monoclinic In₂GaSb₃ in C2/c / hybrid DFT (HSE06) / density of states N(E) averaged over approximately E_F ± 0.4 eV 0.510 states/eV per atom
bilayer nickelate La-326, P = 8 GPa / DFT (r2SCAN) (remark: doubtful: two programs disagree under PBEsol) / density of states N(E) averaged over approximately E_F ± 0.4 eV 0.181 states/eV per atom
orthorhombic dinickel silicide, (100)-plane biaxial strain: -2.25%, cell clamped out of plane / DFT-PBEsol / density of states N(E) averaged over approximately E_F ± 0.4 eV 0.385 states/eV per atom / strain energy per atom 19.33 meV/atom / mean in-plane stress (negative in compression) -13.82 GPa
orthorhombic ZrNbZn₆ in Cmmm, Cmmm ordered phase / DFT (r2SCAN) / density of states N(E) averaged over approximately E_F ± 0.4 eV 0.463 states/eV per atom / energy difference ΔE with respect to the P4/mmm ordered configuration -0.158 meV/atom
orthorhombic LaMnGe in Pmmn, FM configuration / DFT (LDA) / density of states N(E) averaged over approximately E_F ± 0.4 eV 0.987 states/eV per atom / DOS spin polarization near E_F -41.40 % / largest atomic spin magnetic moment 1.822 Bohr magnetons; vs experiment: LaMnGe (P4/nmm): ordered moment 2.41 μB (for Mn, 280 K, neutron powder diffraction)
monoclinic ordered Pb₂HgSe₁.₅Te₁.₅ in Cm, P = 1.5 GPa / DFT (r2SCAN) / density of states N(E) averaged over approximately E_F ± 0.4 eV 0.182 states/eV per atom
tetragonal Hf₄CN in I4₁md / DFT-PBEsol / density of states N(E) averaged over approximately E_F ± 0.4 eV 0.490 states/eV per atom / polycrystalline shear modulus in the Voigt-Reuss-Hill approximation 106.0 GPa / VRH Young's modulus 269.6 GPa / C11 372.0 GPa / C12 98.61 GPa / C13 108.6 GPa
VBr3 in C2/m, no spin / r²SCAN+D3(BJ) / density of states N(E) averaged over approximately E_F ± 0.4 eV 0.767 states/eV per atom / energy relative to the ferromagnetically initialized configuration 1002 meV per V atom
trigonal In₄B₂N₅As in P3m1 / DFT (r2SCAN) / density of states N(E) averaged over approximately E_F ± 0.4 eV 0.166 states/eV per atom
Mn5Fe2Pd7 in P4/mmm / DFT-PBEsol (remark: not the ground state) / density of states N(E) averaged over approximately E_F ± 0.4 eV 0.695 states/eV per atom / DOS spin polarization near E_F -52.94 % / C11 164.1 GPa / C12 189.6 GPa / C13 129.8 GPa / C33 219.9 GPa
Au4SnGeSb2 in P2/m / DFT (r2SCAN) / density of states N(E) averaged over approximately E_F ± 0.4 eV 0.397 states/eV per atom
Ru4CoIr7 in C2 / hybrid DFT (HSE06) / density of states N(E) averaged over approximately E_F ± 0.4 eV 0.689 states/eV per atom